{"formula": "rhombohedral PtK4H6", "sg": "R-3m", "xc": "DFT (r2SCAN)", "volume per atom [Å3/atom]": 26.4}
{"formula": "cubic Rh2Te", "sg": "Fm-3m", "xc": "DFT (r2SCAN)", "volume per atom [Å3/atom]": 18.1}
{"formula": "monoclinic Cu2RbCsSe2", "sg": "P21/m", "xc": "r2SCAN+rVV10", "volume per atom [Å3/atom]": 33.6}
{"formula": "cubic antiperovskite Ca3GeO", "sg": "Pm-3m", "xc": "DFT (r2SCAN)", "volume per atom [Å3/atom]": 20.8, "measured": "volume 21.14 Å³/atom (diffraction)"}
{"formula": "Cs2AlBS4", "sg": "P-1", "xc": "r2SCAN+rVV10", "volume per atom [Å3/atom]": 27.9}
{"formula": "ScInS2Cl2", "sg": "Pmmn", "xc": "DFT (r2SCAN)", "volume per atom [Å3/atom]": 24.6}
{"formula": "cubic Pb2MgCa", "sg": "Fm-3m", "xc": "DFT-PBEsol", "volume per atom [Å3/atom]": 27.0}
{"formula": "Mg3SbCl3", "sg": "Pm-3m", "xc": "r2SCAN+rVV10", "volume per atom [Å3/atom]": 23.4}
{"formula": "MgPdF6", "sg": "R-3", "xc": "DFT (r2SCAN)", "volume per atom [Å3/atom]": 12.0, "measured": "volume 12.06 Å³/atom (diffraction)"}
{"formula": "rhombohedral NbGaCl6", "sg": "R-3", "xc": "r2SCAN+D4", "volume per atom [Å3/atom]": 26.4}
{"formula": "monoclinic RbHSe", "sg": "P21/m", "xc": "r2SCAN+rVV10", "volume per atom [Å3/atom]": 28.2}
{"formula": "orthorhombic PtLu", "sg": "Pnma", "xc": "DFT (r2SCAN)", "volume per atom [Å3/atom]": 20.7}